Calculated properties

| formula | space group | system | theory | remark | result | measured |
|---|---|---|---|---|---|---|
| ordered InAs0.5P0.5 | P-4m2 | - | LDA | - | volume 26.0 Å³ per atom | - |
| ScIn2N3 | P3m1 | - | PBEsol | - | lattice constant a 3.503 Å; lattice constant c 8.498 Å; density 5.822 g/cm³; mean distance to the nearest neighbour 2.122 Å | - |
| PtMnP | P-62m | - | PBE | - | calculated band gap 0.00 eV | - |
| FeMnTi2 | P4/mmm | +2.25% (001) biaxial strain, out-of-plane dimension fixed | CHGNet 0.3.0 (machine-learned potential) | - | energy relative to the unstrained cell 14.74 meV/atom; mean in-plane stress, positive in tension 6.654 GPa | - |
| C2Si3 | Imm2 | - | PBEsol | - | volume 11.8 Å³ per atom | - |
| KBi2TaO6 | P4mm | - | PBE | - | mean electron effective mass 0.43 electron masses | - |
| Ru4SiGe | P-6m2 | - | PBEsol | - | density of states within about 0.2 eV of the Fermi level 1.419 states/eV per atom; spin polarisation near the Fermi level -21.36 %; largest spin moment on one atom 0.431 μB | - |
| beta-hafnium molybdate | C2/c | biaxially strained by -2% in the (001) plane | SevenNet-0 (machine-learned potential) | - | energy relative to the unstrained cell 5.903 meV/atom; mean in-plane stress, positive in tension -3.635 GPa | - |
| Ti2LaKO6 | P4/mmm | biaxially strained by +2.4% in the (001) plane | r²SCAN | - | calculated band gap 2.15 eV | - |
| GeSiCSn | Pm | - | rev-vdW-DF2 | - | density of states within about 0.2 eV of the Fermi level 0.306 states/eV per atom | - |
| 1T-SnSSe | - | biaxially strained by +1% in the (0001) plane | PBE0 | - | calculated band gap 2.02 eV | SnSSe (alloy, P-3m1): band gap 1.59 eV (nanostructure, diffuse reflectance) |
| CuAl5 | Pmmn | at 4.5 GPa | r²SCAN | - | density of states within about 0.4 eV of the Fermi level 0.362 states/eV per atom | - |
| Sn2LaKO6 | I-42m | biaxially strained by -2.25% in the (001) plane | PBEsol+D3 | - | volume 13.0 Å³ per atom | - |
| Cu3Ni6LaMg2 | P63/mmc | - | PBE | - | largest spin moment on one atom 0.000 μB | - |
| cubic SrF2 | Fm-3m | +0.5% biaxial strain in the (110) plane | PBE | without LO-TO splitting | highest zone-center phonon frequency 270 cm⁻¹ | unstrained SrF2 (fluorite, Fm-3m): highest zone-centre phonon 383 cm⁻¹ (300 K) |
| Os4GdB4 | P42/n | - | PBE+U | - | net magnetic moment 0.00 μB per atom | - |
| AlAs (aluminum arsenide) | - | biaxially strained by -4.5% in the (110) plane | r²SCAN | - | energy relative to the unstrained cell 48.23 meV/atom; mean in-plane stress, positive in tension -7.631 GPa | - |
| FeMgClBr3 | - | 2D sheet, uniaxial strain of +2% in the sheet plane, transverse to the shortest primitive vector | PBEsol | - | work function 5.22 eV | - |
| Si2N2O (disilicon dinitride oxide) | Cmc21 | - | PET-OMat-S (machine-learned potential) | - | volume 12.2 Å³ per atom | volume 11.70 Å³/atom (diffraction) |
| AlRuBi2O6 | R-3 | - | r²SCAN | doubtful: it includes the strain energy of another functional's geometry | formation energy -1.69 eV per atom | - |
| ordered W0.5Mo0.5O2 | - | 2D sheet | optB88-vdW | - | calculated band gap 1.09 eV | - |
| Ti3Ba3O8 | C2/m | - | PBE | - | density of states within about 0.4 eV of the Fermi level 0.307 states/eV per atom; spin polarisation near the Fermi level 44.18 %; largest spin moment on one atom 0.486 μB | - |
| AuInBr2 | P3m1 | - | PET-MAD-S 1.6 (machine-learned potential) | doubtful: it includes the strain energy of another functional's geometry | formation energy -0.38 eV per atom | - |
| YScAl2O6 | P-3m1 | on the lattice of YLuAl2O6 | mBJ | - | hole mass (harmonic mean over directions) 1.425 m_e | - |
| VTiSe2Te2 | - | 2D sheet, in-plane εxx = εyy = +1% | LDA | - | net magnetic moment 0.17 μB per atom | - |
| AlN (aluminum nitride) | - | - | GW (G0W0@PBE) | - | calculated smallest direct gap 5.775 eV | band gap 6.28 eV (hexagonal, 0 K) |
| PtCrK4F12 | R-3m | +1.5% (0001) biaxial strain, out-of-plane dimension fixed | HSEsol | - | calculated band gap 0.00 eV | - |
| wurtzite ZnSe | P63mc | +2.4% biaxial strain in the (10-10) plane | PBEsol+D3 | - | lowest optical phonon at the zone centre (negative if imaginary) 44.00 cm⁻¹ | - |
| TaZrSi2 | Immm | - | PBE | - | volume 17.0 Å³ per atom | - |
| Fe2TaW | Fm-3m | - | PBEsol | - | bulk modulus 261 GPa | - |
| MoTa5C6 | C2/m | under 20 GPa | LDA | - | density of states within about 0.4 eV of the Fermi level 0.319 states/eV per atom | - |
| NbHfCN | P3m1 | - | PET-OMAD-S (machine-learned potential) | - | lowest optical phonon at the zone centre (negative if imaginary) 155.8 cm⁻¹ | - |